Simulation summary

ilmenite-type LiNbO3 in R-3, (10-11) surface, 13.0 Å film
functional: GGA-PBE
computed band gap: 3.68 eV
expt.: bulk LiNbO3 (R3c): optical gap = 3.8 eV (single crystal, approximate, absorption edge at 330 nm)

γ-GaSe in R3m, sheet, 2 layers
functional: rev-vdW-DF2
computed band gap: 1.35 eV
expt.: GaSe (R3m): band gap = 2.3 eV (film, doped, 3 layers, 77 K, Scanning tunnelling spectroscopy)

MgHgSeTe in R3m
functional: PBE0@PBE
computed band gap: 1.52 eV

ordered Zn0.25Cd0.75S in P-43m
functional: B3LYP
computed band gap: 2.79 eV

TaTiO4(110) surface in I41md, 7.1 Å slab
functional: PW91
computed band gap: 0.00 eV

In3Al2As2Sb3 in Imm2, (100) surface, 6.7 Å film
functional: GGA-PBE
computed band gap: 0.16 eV

NbGaS2Se2 in Pm, ultrathin sheet, 2L
functional: r2SCAN+D3(BJ)
remark: doubtful: the gap is so narrow that the bands may be crossed or inverted
computed band gap: 0.04 eV

wurtzite-derived ZnSiN2(100) surface, 10.5 Å slab
functional: HSE06@PBE
computed band gap: 3.48 eV

KCl
functional: HSE03
computed band gap: 6.34 eV
expt.: band gap = 8.5 eV (NaCl type)

CuLi2TeS3I in Cm
functional: HSE
computed band gap: 2.23 eV

ordered Hf0.25Ti0.75O2 in C222
functional: GGA-PBE
computed band gap: 2.26 eV

AlGaNP(11-20) surface in P3m1, 6.9 Å slab
functional: MS2
computed band gap: 1.88 eV